DFT results

Formula & Symmetry & Method & Mean atomic volume [Å³/atom] & measured \\
\hline
InIr$_{2}$Si$_{2}$ & I4/mmm, #139 & r2SCAN meta-GGA & 16 & - \\
NiCeLaSe$_{4}$ & P2$_{1}$/m, #11 & r2SCAN meta-GGA & 24 & - \\
Ru$_{2}$CeCP & Cmcm, #63 & r2SCAN meta-GGA & 15 & - \\
NbHgCs$_{2}$Br$_{6}$ & R$\bar{3}$m, #166 & r2SCAN+rVV10 & 42 & - \\
Cu$_{3}$MgLa$_{2}$ & P$\bar{3}$m1, #164 & r2SCAN meta-GGA & 22 & - \\
AlMgAgCl$_{6}$ & P$\bar{3}$1c, #163 & r2SCAN meta-GGA & 22 & - \\
MoUBa$_{2}$O$_{6}$ & Fm$\bar{3}$m, #225 & r2SCAN+U & 15 & - \\
MoO$_{3}$Cl & P1, #1 & r2SCAN+rVV10 & 18 & - \\
PrRh2Ge2 & I4/mmm & r2SCAN meta-GGA & 18 & volume 17.95 Å³/atom (diffraction) \\
Eu$_{3}$B$_{4}$H$_{12}$O$_{3}$ & Cmc2$_{1}$, #36 & r2SCAN meta-GGA & 11 & - \\
In$_{2}$Ca$_{3}$O$_{6}$ & Pmc2$_{1}$, #26 & r2SCAN meta-GGA & 13 & - \\
tetragonal Mo$_{5}$Si$_{3}$ & I4/mcm, #140 & r2SCAN meta-GGA & 14 & volume 14.17 Å³/atom (diffraction) \\
Ir$_{3}$NiY$_{2}$Ge$_{4}$ & P$\bar{4}$m2, #115 & r2SCAN meta-GGA & 17 & - \\
HgCaNa$_{2}$F$_{6}$ & R3, #146 & r2SCAN meta-GGA & 15 & - \\
HfAg$_{3}$NaSe$_{4}$ & P$\bar{4}$3m, #215 & r2SCAN+rVV10 & 27 & - \\
Bi$_{5}$La$_{8}$Sb & I$\bar{4}$, #82 & r2SCAN+rVV10 & 34 & - \\
RhCaSr$_{3}$ & C222$_{1}$, #20 & r2SCAN+rVV10 & 41 & - \\
Np$_{3}$Ba$_{4}$LiO$_{12}$ & Im$\bar{3}$m, #229 & r2SCAN meta-GGA & 16 & - \\
Cu$_{2}$NdSr$_{2}$TlO$_{7}$ & Pmm2, #25 & r2SCAN meta-GGA & 14 & - \\
Zn$_{3}$Cu$_{7}$ & C2/m, #12 & r2SCAN meta-GGA & 12 & - \\
La2Rh4Ga3Ge & P-4m2 & r2SCAN meta-GGA & 19 & - \\
ZnAg$_{2}$Zr & F$\bar{4}$3m, #216 & r2SCAN meta-GGA & 17 & - \\
CuGd$_{2}$NaS$_{4}$ & Cmcm, #63 & r2SCAN meta-GGA & 22 & - \\
PdCuAl3 & P3m1 & r2SCAN meta-GGA & 15 & - \\